How well do first-principles methods describe C7H5Br2NO2 (P-1)?

Volume. In the lab it is 12.35 Å³/atom (293 K, diffraction). Calculations give 12.04 Å³/atom with r2SCAN+D3(BJ), 11.82 Å³/atom with r2SCAN+rVV10, 12.26 Å³/atom with HSE06+D3(BJ), 12.61 Å³/atom with HSE06+D3, 12.18 Å³/atom with r2SCAN+D3(BJ)-ATM and 11.97 Å³/atom with rVV10.